* defect chalcopyrite HgGa2Se4, structure relaxed with r2SCAN+rVV10: hybrid DFT (HSE06) calculated energy gap 1.9 eV; vs measured: band gap 1.95 eV (defect chalcopyrite, 298 K)
* fcc Pb: HSEsol Debye temperature (Θ_D) 120 K; vs measured: Debye temperature 102 K (fcc)
* cubic BaTiO3 in Pm-3m, #221: DFT (r2SCAN) bulk modulus K 180 GPa; vs measured: bulk modulus 200 GPa (cubic perovskite)
* Cs2HgSn3S8 in P212121, #19: hybrid DFT (HSE06) lattice parameter a 7.840 angstrom, b lattice parameter 13.426 angstrom, unit-cell parameter c 18.119 angstrom; vs measured: a = 7.667, b = 12.341, c = 17.901 Å (293 K, diffraction, on the paper's own axes)
* rock salt EuSe in Fm-3m, #225: vdW-DF2 (remark: the same as without the splitting, since it is a metal in vdW-DF2) maximum Gamma-point phonon wavenumber with the LO-TO correction 118 cm-1; vs measured: zone-centre LO phonon 182 cm⁻¹ (face centered cubic)
* LaTe3 in Cmcm: r2SCAN0 lattice parameter a 4.431 angstrom, b lattice parameter 27.042 angstrom, unit-cell parameter c 4.398 angstrom; vs measured: a = 4.392, b = 26.245, c = 4.417 Å (powder XRD, on the paper's own axes)
* TaCl4 in C2/m, #12: optB86b-vdW ΔE_f -1.5 eV/atom; vs measured: formation enthalpy -705 kJ/mol (monoclinic, 298 K)
* Cu3CdTi4O12 in Im-3, on the r2SCAN structure: hybrid DFT (HSE06) (remark: on the structure from r²SCAN, of the electrons alone, at long wavelengths) optical index n 2.45, optical birefringence 0.000
* BaMnO3 in P63mc, #186: revPBE lattice parameter a 5.825 angstrom, unit-cell parameter c 4.891 angstrom; vs measured: a = 5.7, c = 4.816 Å (powder X-ray diffraction)
* Sn2P2Se6 in P21/c, on the r2SCAN+rVV10 structure: DD-RSH-CAM with spin-orbit coupling calculated energy gap 1.7 eV; vs measured: band gap 1.73 eV (single crystal)
* orthorhombic YFeO3 in Pnma: BLYP (remark: the highest polar mode's) ν_TO(Γ) 502 cm-1
* CaMg2Bi2 in P-3m1: PBE0 ΔE_f -0.7 eV/atom
* spinel ZnGa2O4 in Fd-3m: r2SCANh lattice parameter a 8.304 angstrom; vs measured: a = 8.334 Å (spinel, single crystal, 298 K)
* tetragonal Mo5Si3: SCAN net magnetic moment μ 0.0 μB/atom
* β-UO3 in P21: DFT (PBEsol) ΔE_f -2.9 eV/atom; vs measured: formation enthalpy -3.161 eV/atom (β)
* marcasite FeTe2 in Pnnm: r2SCAN+D3 V/N 21 Å^3/atom; vs measured: volume 21.44 Å³/atom (diffraction)
* D03 Fe3Si: r2SCAN0 V/N 12 Å^3/atom; vs measured: volume 11.34 Å³/atom (diffraction)
* Y3Sc2Al3O12 garnet, geometry: r2SCAN: r2SCAN with independent particles and HSE06's gap, where absorption reaches 1 per μm calculated optical bandgap 6.37 eV; vs measured: band gap 6.0 eV (garnet, 298 K)
* Hf2SnC MAX phase: revPBE bulk modulus K 132 GPa; vs measured: bulk modulus 169 GPa (211 MAX phase, hexagonal, powder, 300 K, high-pressure energy-dispersive XRD in DAC)
* MnGeAs2 in I-42d: B3LYP calculated smallest direct band-gap energy E_g,dir 1.79 eV
* goslarite (ZnSO4·7H2O): LAK V/N 9 Å^3/atom
* magnesite (MgCO3) in R-3c, #167: PBE0 static dielectric constant ε_0 7; vs measured: static permittivity 8.1 (291 K, at 0.2 MHz)
* IrSn2 in Fm-3m: RPBE ΔE_f -0.2 eV/atom
* β-Ge3N4 in P63/m: revPBE ΔE_f 0.1 eV/atom; vs measured: Ge3N4 (phase not stated): formation enthalpy -68.2 kJ/mol (298 K)